{"formula": "B2 ruthenium aluminide", "sg": "#221", "case": "-0.75% biaxial strain in the (110) plane", "xc": "vdW-DF3-opt2", "density of states N(E) averaged over approximately EF ± 0.2 eV [states/eV per atom]": 0.785, "mean Fermi velocity ⟨vF⟩ [10⁵ m/s]": 5.598, "E_strained − E_unstrained [meV atom⁻¹]": 1.949, "mean biaxial stress (tension positive) [GPa]": -3.182}
{"formula": "CuAl intermetallic", "sg": "#221", "xc": "HSE06", "density of states N(E) averaged over approximately EF ± 0.2 eV [states/eV per atom]": 0.297, "mean Fermi velocity ⟨vF⟩ [10⁵ m/s]": 8.970}
{"formula": "CuZn2Al", "sg": "Pmmn", "xc": "r²SCAN+rVV10", "density of states N(E) averaged over approximately EF ± 0.2 eV [states/eV per atom]": 0.203}
{"formula": "Sc2Ag2C (scandium silver carbide)", "sg": "#166", "xc": "LDA", "density of states N(E) averaged over approximately EF ± 0.2 eV [states/eV per atom]": 0.464}
{"formula": "Zr2AgAl intermetallic", "sg": "#139", "xc": "PBEsol", "density of states N(E) averaged over approximately EF ± 0.2 eV [states/eV per atom]": 0.938, "mean Fermi velocity ⟨vF⟩ [10⁵ m/s]": 4.203, "elastic modulus C11 [GPa]": 144.5, "elastic modulus C12 [GPa]": 74.65, "elastic modulus C13 [GPa]": 106.2, "elastic modulus C33 [GPa]": 159.6}
{"formula": "Ni2Te (nickel telluride)", "sg": "#63", "case": "+1.5% biaxial strain in the (010) plane", "xc": "HSE12", "density of states N(E) averaged over approximately EF ± 0.2 eV [states/eV per atom]": 0.383}
{"formula": "RuAuO3 (ruthenium gold oxide)", "sg": "#47", "xc": "BEEF-vdW", "density of states N(E) averaged over approximately EF ± 0.2 eV [states/eV per atom]": 0.424}
{"formula": "ordered Hf0.5Ti0.5Ag", "sg": "#99", "xc": "PBEsol", "density of states N(E) averaged over approximately EF ± 0.2 eV [states/eV per atom]": 0.566, "mean Fermi velocity ⟨vF⟩ [10⁵ m/s]": 4.271, "G_VRH [GPa]": 57.22, "Young's modulus (Voigt–Reuss–Hill average) [GPa]": 150.0, "elastic modulus C11 [GPa]": 174.8, "elastic modulus C12 [GPa]": 110.9}
{"formula": "SrPd2Al intermetallic", "sg": "#194", "xc": "AM05", "density of states N(E) averaged over approximately EF ± 0.2 eV [states/eV per atom]": 0.438}
{"formula": "RhGa2In intermetallic", "sg": "#119", "xc": "SCAN", "density of states N(E) averaged over approximately EF ± 0.2 eV [states/eV per atom]": 0.597, "mean Fermi velocity ⟨vF⟩ [10⁵ m/s]": 4.734}
{"formula": "full-Heusler Co2ScSn", "case": "at 20 GPa", "xc": "vdW-DF-C09", "density of states N(E) averaged over approximately EF ± 0.2 eV [states/eV per atom]": 0.563, "mean Fermi velocity ⟨vF⟩ [10⁵ m/s]": 3.142, "spin polarization ratio near the Fermi energy [%]": 26.28, "highest spin magnetic moment among all atomic sites [Bohr magnetons]": 0.430, "measured": "Co2ScSn (Fm-3m) at ambient pressure: ordered moment = 0.55 μB (for Co, magnetization at 5 K)"}
{"formula": "BaInGa3 intermetallic", "sg": "#119", "xc": "MS2", "density of states N(E) averaged over approximately EF ± 0.2 eV [states/eV per atom]": 0.238}
{"formula": "BaIn2Ga2", "sg": "I4/mmm", "case": "+3.6% biaxial strain in the (110) plane", "xc": "PBEsol", "density of states N(E) averaged over approximately EF ± 0.2 eV [states/eV per atom]": 0.317, "E_strained − E_unstrained [meV atom⁻¹]": 17.72, "mean biaxial stress (tension positive) [GPa]": 2.890}
{"formula": "CaCu2Si (calcium copper silicide)", "sg": "#194", "xc": "HSE06", "density of states N(E) averaged over approximately EF ± 0.2 eV [states/eV per atom]": 0.245, "G_VRH [GPa]": 38.92, "Young's modulus (Voigt–Reuss–Hill average) [GPa]": 97.91, "elastic modulus C11 [GPa]": 181.8, "elastic modulus C12 [GPa]": 59.90, "elastic modulus C13 [GPa]": 12.66}
{"formula": "BaIr intermetallic", "sg": "#166", "case": "at 4 GPa", "xc": "r²SCAN+D3(BJ)", "density of states N(E) averaged over approximately EF ± 0.2 eV [states/eV per atom]": 0.724, "mean Fermi velocity ⟨vF⟩ [10⁵ m/s]": 2.763, "highest spin magnetic moment among all atomic sites [Bohr magnetons]": 0.000}
{"formula": "BaRuPb2O6 (barium ruthenium lead oxide)", "sg": "#148", "xc": "BLYP", "density of states N(E) averaged over approximately EF ± 0.2 eV [states/eV per atom]": 0.353, "spin polarization ratio near the Fermi energy [%]": 66.09, "highest spin magnetic moment among all atomic sites [Bohr magnetons]": 1.339}